Task: estimate the Tersoff (force field) result for cubic diamond (carbon).
Answer: volume per atom 5.7 Å³/atom
In experiments on C (Fd-3m), the volume is 5.67 Å³/atom (diffraction).

Q: What does PET-OMAD-S (machine-learned potential) give for Cd$_{2}$SSe (P4/mmm, #123)?
A: The volume per atom is 21.1 Å³/atom.